According to r²SCAN+D3(BJ), Li2TeI6 in R-3, no. 148 has a cell volume per atom of 35.0 Å^3/atom.

According to PBEsol+SOC, WPdNi6 in P4/mmm has a DOS near EF (about ±0.2 eV) of 0.858 states/eV per atom.

At the LDA level, tin(II) oxide in Pca2_1, no. 29 (+3% uniaxial strain along [100]) shows an electron effective mass of 0.45 mₑ.

At the HSE06 level, FeZn6 in Fm-3m (spins ferromagnetic) (remark: doubtful) shows a near-EF spin polarization of -10.51 %.

At the r2SCAN level, CaSn2Te3 in P-3m1, no. 164 (+2% biaxial strain in the (0001) plane) shows a cell volume per atom of 33.5 Å^3/atom.

At the HSE06+BSE level, SbGaCl6 in C2 shows a median optical transition energy E_med of 6.772 eV.

According to r2SCAN, Zn3Hg3Se5Te in C2/m, no. 12 has an E_form of -0.24 eV per atom.

In experiments on Li2O2 (hexagonal, P63/mmc), the formation enthalpy is -636 kJ/mol, or -1.65 eV/atom. At the PBEsol+D3(BJ) level, LiO in P63/mmc (started as wurtzite) (remark: doubtful: it includes the strain energy of another functional's geometry) shows an E_form of -0.91 eV per atom.

At the HSE06 level, CuCNS in P6_3mc, no. 186 (+3.38% shear strain between [0001] and [11-20]) shows an electron effective mass of 0.79 mₑ.

According to r2SCAN, Ga2SbAs in Pmn2_1, no. 31 has a cell volume per atom of 26.7 Å^3/atom.

At the PBEsol level, Ni8In2Sb in C2/m shows an E_form of 0.00 eV per atom.

According to PBEsol, CoAgCuAl5 in P3m1 has a cell volume per atom of 14.8 Å^3/atom.

According to revTPSS, Ag3HfF7 in R3m, no. 160 (remark: doubtful) has a harmonic mean of the directional hole effective masses of 3.963 mₑ.

According to HSE06, ScBi2Sb in Cmc2_1, no. 36 has a lowest ω_opt(Γ) (< 0 if imaginary) of 30.31 cm-1.

According to HSE06, Ca4BiTe2Br in Cccm, no. 66 has an E_form of -1.63 eV per atom.

At the PET-OMat-S (machine-learned potential) level, V4InC2As in P-6m2, no. 187 shows a cell volume per atom of 12.7 Å^3/atom.

At the r2SCAN level, Sb2Al2NAs3 in P-4m2, no. 115 shows a cell volume per atom of 23.7 Å^3/atom.

According to HSE06, PdNiCuSb in Pmmm has a lowest ω_opt(Γ) (< 0 if imaginary) of 78.60 cm-1.

At the MACE-MPA-0 (machine-learned potential) level, Pb5Hg2Se2Te5 in R3m shows a cell volume per atom of 32.4 Å^3/atom.

At the rSCAN level, IrSbTe in P2_13, no. 198 (+2% biaxial strain in the (111) plane, other dimensions held) shows a calculated band gap of 0.89 eV.

At the HSE06 level, Sr2CoOsO6 in I4/m shows a total magnetic moment per atom of 0.50 μB per atom.

In the lab, ZnTe (F-43m) shows a volume of 28.22 Å³/atom (diffraction). According to PBEsol, ZnTe in F-43m has a cell volume per atom of 27.9 Å^3/atom.

According to TASK, YGaAl2N4 in C2/m, no. 12 (on the lattice of InGaAl2N4) has a harmonic mean of the directional hole effective masses of 0.570 mₑ.

At the r²SCAN+D3(BJ) level, Mg2TeCl2 in P-3m1, no. 164 shows a calculated band gap of 1.78 eV.

According to r²SCAN+D3(BJ), C8H4Cl2N2 in C2/c, no. 15 (at 2 GPa) has a distance from C to its farthest first-shell neighbor of 1.425 Å and a ΔV/V of -11.05 %.

At the r2SCAN level, Sr3AlO4F in I4/mcm, no. 140 (remark: doubtful) shows a harmonic mean of the directional hole effective masses of 1.882 mₑ.

According to r2SCAN, Y4Hf3Zr3O18 in Cm, no. 8 (at 5 GPa) has a lattice constant a of 16.60 Å, a lattice parameter b of 5.791 Å, a cell parameter along the c axis of 9.887 Å, a D_calc of 6.297 g/cc, a mean nearest-neighbor separation of 2.073 Å and a minimum first-shell coordination distance d_min of O of 1.981 Å.

At the PBEsol+DMFT level, WNi4 in I4/m, no. 87 shows a largest persistent d-electron local moment in the paramagnet of 0.091 μB, a maximum short-time (τ = 0) d-shell moment of 1.042 μB and a mass enhancement factor of 1.372.

At the r²SCAN-L level, Heusler MnCo2Ge shows a cell volume per atom of 11.6 Å^3/atom.

According to PBEsol, Ca2PtAu in Amm2, no. 38 has a cell volume per atom of 23.2 Å^3/atom.

At the r²SCAN+D4 level, BTe in Fmm2 shows a calculated band gap of 1.53 eV.

At the r²SCAN-L level, Al3Y3AgCuHg in P-6, no. 174 shows a DOS near EF (about ±0.2 eV) of 0.462 states/eV per atom.